First-principles data

r²SCAN+U shifted to the HSE06 gap predicts that monoclinic NiFe(PO4)2 (P21/m) has a n∞ of 2.39, an ε∞ of 5.70, a 589 nm refractive index of 1.71, an optical anisotropy Δn in the long-wavelength limit of 0.715, a birefringence at 589 nm of 1.139 and a lowest photon energy with direct absorption coefficient α_dir ≥ 1 μm⁻¹ of 1.47 eV. r²SCAN+U shifted to the HSE06 gap predicts that α-manganous sulfate has a n∞ of 1.67, an ε∞ of 2.78, a 589 nm refractive index of 1.68, an optical anisotropy Δn in the long-wavelength limit of 0.022, a birefringence at 589 nm of 0.023 and an Abbe value of 67. r²SCAN+U+rVV10 shifted to the HSE06 gap gives trigonal Cs3AgCo2Cl8 (P-3m1) a n∞ of 1.71, an ε∞ of 2.92, a 589 nm refractive index of 1.74, an optical anisotropy Δn in the long-wavelength limit of 0.032, a birefringence at 589 nm of 0.034 and an Abbe value of 35. r²SCAN shifted to the HSE06 gap gives tetragonal Eu2Be2GeO7 (P-421m) a n∞ of 1.88, an ε∞ of 3.53, a 589 nm refractive index of 1.93, an optical anisotropy Δn in the long-wavelength limit of 0.066, a birefringence at 589 nm of 0.087 and an Abbe value of 17. r²SCAN shifted to the HSE06 gap gives monoclinic Li8Bi2PdO10 (C2/m) a n∞ of 2.09, an ε∞ of 4.37, a 589 nm refractive index of 2.19, an optical anisotropy Δn in the long-wavelength limit of 0.221, a birefringence at 589 nm of 0.273 and a lowest photon energy with direct absorption coefficient α_dir ≥ 1 μm⁻¹ of 3.06 eV. r²SCAN+U shifted to the HSE06 gap predicts that orthorhombic ZnScCrO4 (Imma) has a n∞ of 2.00, an ε∞ of 4.02, a 589 nm refractive index of 2.04, an optical anisotropy Δn in the long-wavelength limit of 0.009, a birefringence at 589 nm of 0.010 and an Abbe value of 37. r²SCAN shifted to the HSE06 gap+SOC predicts that trigonal BaBiIO6 (P312) has a n∞ of 1.97, an ε∞ of 3.88, a 589 nm refractive index of 2.03, an optical anisotropy Δn in the long-wavelength limit of 0.151, a birefringence at 589 nm of 0.170 and an Abbe value of 20. r²SCAN+rVV10 shifted to the HSE06 gap predicts that ZnIn2TeS3 (P2/m) has a n∞ of 2.59, an ε∞ of 6.71, a 589 nm refractive index of 2.84, an optical anisotropy Δn in the long-wavelength limit of 0.074, a birefringence at 589 nm of 0.053 and a lowest photon energy with direct absorption coefficient α_dir ≥ 1 μm⁻¹ of 1.92 eV. r²SCAN+rVV10 shifted to the HSE06 gap predicts that K2MgCdSb2 (P-4m2) has a n∞ of 2.89, an ε∞ of 8.37, a 589 nm refractive index of 3.47, an optical anisotropy Δn in the long-wavelength limit of 0.162, a birefringence at 589 nm of 0.299 and a lowest photon energy with direct absorption coefficient α_dir ≥ 1 μm⁻¹ of 1.24 eV. r²SCAN+rVV10 shifted to the HSE06 gap predicts that C9H12N2O (P21) has a n∞ of 1.78, an ε∞ of 3.18, a 589 nm refractive index of 1.84, an optical anisotropy Δn in the long-wavelength limit of 0.166, a birefringence at 589 nm of 0.186 and an Abbe value of 18. r²SCAN+rVV10 shifted to the HSE06 gap gives C4H22Cl3NdO10 (P-1) a n∞ of 1.60, an ε∞ of 2.55, a 589 nm refractive index of 1.61, an optical anisotropy Δn in the long-wavelength limit of 0.019, a birefringence at 589 nm of 0.019 and an Abbe value of 63. r²SCAN shifted to the HSE06 gap predicts that Cs2RbGaF6 (Fm-3m) has a n∞ of 1.49, an ε∞ of 2.21, a 589 nm refractive index of 1.50, an Abbe value of 93, a lowest photon energy with direct absorption coefficient α_dir ≥ 1 μm⁻¹ of 8.81 eV and a calculated absorption threshold measured from the band-gap energy of 0.31 eV. r²SCAN shifted to the HSE06 gap+SOC gives rhombohedral Rb2IBr (R-3m) a n∞ of 1.66, an ε∞ of 2.75, a 589 nm refractive index of 1.69, an optical anisotropy Δn in the long-wavelength limit of 0.003, a birefringence at 589 nm of 0.003 and an Abbe value of 30. r²SCAN+U shifted to the HSE06 gap predicts that monoclinic bismuth iron oxide (C2/m) has a n∞ of 2.47, an ε∞ of 6.11, a 589 nm refractive index of 2.60, an optical anisotropy Δn in the long-wavelength limit of 0.097, a birefringence at 589 nm of 0.118 and an Abbe value of 15. Experimentally, BiFeO3 (R3c) has a refractive index of 2.6 (film, at 635 nm, approximate, on quartz, grown at 700 °C, transmission). Experimentally, BiFeO3 (R3c) has a size of the birefringence of 0.34 (at 550 nm, optically negative, 297 K, retardation measured on an oblique cut). r²SCAN+rVV10 shifted to the HSE06 gap gives TlLaTeSe (R3m) a n∞ of 2.80, an ε∞ of 7.83, a 589 nm refractive index of 3.14, an optical anisotropy Δn in the long-wavelength limit of 0.006, a birefringence at 589 nm of 0.004 and a lowest photon energy with direct absorption coefficient α_dir ≥ 1 μm⁻¹ of 2.70 eV. r²SCAN+rVV10 shifted to the HSE06 gap predicts that hexagonal MnMoSe4 (P-6m2) has a n∞ of 3.64, an ε∞ of 13.2, a 589 nm refractive index of 4.27, an optical anisotropy Δn in the long-wavelength limit of 0.553, a birefringence at 589 nm of 1.016 and a lowest photon energy with direct absorption coefficient α_dir ≥ 1 μm⁻¹ of 1.43 eV. r²SCAN+rVV10 shifted to the HSE06 gap predicts that RbNaHfBr6 (P-31c) has a n∞ of 1.77, an ε∞ of 3.14, a 589 nm refractive index of 1.82, an optical anisotropy Δn in the long-wavelength limit of 0.001, a birefringence at 589 nm of 0.001 and an Abbe value of 23. r²SCAN shifted to the HSE06 gap predicts that Cs2H2SiP4O14 (P-1) has a n∞ of 1.55, an ε∞ of 2.39, a 589 nm refractive index of 1.56, an optical anisotropy Δn in the long-wavelength limit of 0.024, a birefringence at 589 nm of 0.025 and an Abbe value of 85. r²SCAN+rVV10 shifted to the HSE06 gap gives C8H13NO6 (P21) a n∞ of 1.63, an ε∞ of 2.65, a 589 nm refractive index of 1.64, an optical anisotropy Δn in the long-wavelength limit of 0.060, a birefringence at 589 nm of 0.067 and an Abbe value of 55. r²SCAN+U shifted to the HSE06 gap gives ludwigite-type MgFe2O2(BO3) a n∞ of 2.07, an ε∞ of 4.29, a 589 nm refractive index of 1.72, an optical anisotropy Δn in the long-wavelength limit of 0.188, a birefringence at 589 nm of 0.931 and a lowest photon energy with direct absorption coefficient α_dir ≥ 1 μm⁻¹ of 1.72 eV. r²SCAN shifted to the HSE06 gap predicts that beta-zinc borate phosphate has a n∞ of 1.70, an ε∞ of 2.88, a 589 nm refractive index of 1.71, an optical anisotropy Δn in the long-wavelength limit of 0.023, a birefringence at 589 nm of 0.025 and an Abbe value of 64. r²SCAN shifted to the HSE06 gap predicts that rhombohedral RbNa3(NO3)4 (R32) has a n∞ of 1.54, an ε∞ of 2.36, a 589 nm refractive index of 1.55, an optical anisotropy Δn in the long-wavelength limit of 0.262, a birefringence at 589 nm of 0.281 and an Abbe value of 41. r²SCAN+U+rVV10 shifted to the HSE06 gap gives tetragonal K3MnCl7 (P4/mbm) a n∞ of 1.94, an ε∞ of 3.76, a 589 nm refractive index of 2.41, an optical anisotropy Δn in the long-wavelength limit of 0.008, a birefringence at 589 nm of 0.018 and a lowest photon energy with direct absorption coefficient α_dir ≥ 1 μm⁻¹ of 2.12 eV. r²SCAN shifted to the HSE06 gap predicts that AcGeSbO6 (P-31c) has a n∞ of 1.85, an ε∞ of 3.42, a 589 nm refractive index of 1.87, an optical anisotropy Δn in the long-wavelength limit of 0.015, a birefringence at 589 nm of 0.016 and an Abbe value of 51.